{"formula": "MgCd₂ZnTe₄", "sg": "Pmm2", "xc": "WC", "formation enthalpy [eV per atom]": -0.39}
{"formula": "ZrAu2In", "sg": "Pmmm", "xc": "DFT (PBEsol)", "formation enthalpy [eV per atom]": -0.43}
{"formula": "Ta₄CuNiAl₄", "sg": "Amm2", "xc": "mBEEF", "remark": "doubtful: it includes the strain energy of another functional's geometry", "formation enthalpy [eV per atom]": -0.29}
{"formula": "Ta₂PdSb₃", "sg": "P4̄m2", "xc": "DFT (PBEsol)", "formation enthalpy [eV per atom]": -0.16}
{"formula": "YVO₄", "sg": "I4₁/amd", "xc": "revTPSS", "remark": "doubtful: it includes the strain energy of another functional's geometry", "formation enthalpy [eV per atom]": -2.97}
{"formula": "HgMg₃STe₃", "sg": "P3m1", "xc": "DFT (r2SCAN)", "formation enthalpy [eV per atom]": -0.94}
{"formula": "MgZn₄Se₅", "sg": "I4̄m2", "xc": "PET-MAD-S 1.6 (machine-learned potential)", "formation enthalpy [eV per atom]": -0.99}
{"formula": "Mo₄GeC₂Sb", "sg": "P6̄m2", "xc": "hybrid DFT (HSE06)", "remark": "doubtful: it includes the strain energy of another functional's geometry", "formation enthalpy [eV per atom]": 0.00}
{"formula": "In₃BAl₂Sb₆", "sg": "Pmm2", "xc": "SevenNet-0 (machine-learned potential)", "formation enthalpy [eV per atom]": 0.03}
{"formula": "La₃Tl₃Se₂STe₃", "sg": "Cm", "xc": "MS0", "formation enthalpy [eV per atom]": -1.37}
{"formula": "WSi₂C₃", "sg": "P3m1", "xc": "DFT (LDA)", "formation enthalpy [eV per atom]": 0.12}
{"formula": "TaNb", "sg": "Cmme", "xc": "MS-PBEl", "formation enthalpy [eV per atom]": 0.00}
{"formula": "Na5Sn2", "sg": "R-3m", "xc": "DFT (r2SCAN)", "formation enthalpy [eV per atom]": -0.24}
{"formula": "LaPdGe₂Si", "sg": "I4mm", "xc": "TM", "formation enthalpy [eV per atom]": -0.79}
{"formula": "YRu2GeSi", "sg": "I4mm", "xc": "DFT (r2SCAN)", "formation enthalpy [eV per atom]": -0.85}
{"formula": "RbICl2", "sg": "P63/mmc", "xc": "hybrid DFT (HSE06)", "formation enthalpy [eV per atom]": -1.20, "experiment": "RbICl2 (Pnma): formation enthalpy = -491.3 kJ/mol (powder, reaction calorimetry with aqueous silver nitrate)"}